GGA-PBEsol predicts that NpB2C [#166] has an a-axis lattice constant of 6.502 Å and a c lattice constant of 10.48 Å. Experiment gives it a = 6.532, c = 10.769 Å (ThB2C type). r²SCAN predicts that Cu_Al in B8 AlP (1 in 18) has a DOS near EF (about ±0.4 eV) of 0.209 states/eV per atom. r²SCAN gives L21 VNi2Ga an a-axis lattice constant of 5.741 Å, a crystallographic density Dx of 8.356 g/cm3, a ⟨dNN⟩ of 2.486 Å and a minimum interatomic distance of 2.486 Å. In the lab, VNi2Ga (Fm-3m) shows a = 5.806 Å (diffraction). GAM predicts that Va_Ti^× (site 2 of 3) in Ti4CoCu3 [#107] (32-atom cell, from the pure elements) (remark: doubtful: it includes the strain energy of another functional's geometry) has a formation energy E_f of 3.3 eV. r²SCAN gives the Y2ScAlO6 (11-20) surface [#148] (10.9 Å film) a γ_surf of 1.3 J/m2. LDA predicts that a neutral Mg-on-Ga antisite (site 2 of 2) in Mg3Ga2Si3N8 [P-4] (32-atom cell) (remark: doubtful: the moment doesn't fit the electron count, so bands are partly filled on this k-mesh) has a cell spin magnetic moment of 0.779 μB and a maximum spin magnetic moment on a single atom of 0.061 μB. BEEF-vdW predicts that the (100) surface of SrPd4Bi2 [P42/mnm] (12.3 Å film) (remark: doubtful: it includes the strain energy of another functional's geometry) has a γ_surf of 0.6 J/m2. PBEsol+D3 predicts that a sheet of In2Al2S3Se has a directionally averaged hole effective mass (harmonic mean) of 6.914 mₑ. HSEsol+SOC gives a sheet of TiSn3S3Se5 [Pm] (1 layer) (remark: doubtful) an electron affinity (EA) of 5.8 eV. HSEsol gives the (100) surface of BaNb2O6 [Pbam] (9.1 Å film) a calculated smallest valence-to-conduction band gap at the same k-point of 4.443 eV. Experimentally, bulk BaNb2O6 (C2221) has a band gap of 3.77 eV (powder, diffuse reflectance). HSE gives the (110) surface of MnCo5Ga4 [P4/mmm] (6.0 Å film) a calculated E_gap of 0.0 eV. LDA gives the ScTe (11-20) surface [#194] (10.2 Å film) a WF of 3.6 eV. r²SCAN gives Sr2MgBi2 [Cmc21] an electron effective mass m* of 0.09 mₑ. r2SCAN+D3(BJ)-ATM gives the YScN2 (110) surface [#141] (13.3 Å film) an electron affinity (EA) of 2.3 eV. TM gives Ca5Au4In [#123] a DOS near EF (about ±0.2 eV) of 0.594 states/eV per atom. r2SCAN+rVV10 gives the TiVCrMn (110) surface [#216] (8.2 Å film) a WF of 4.8 eV.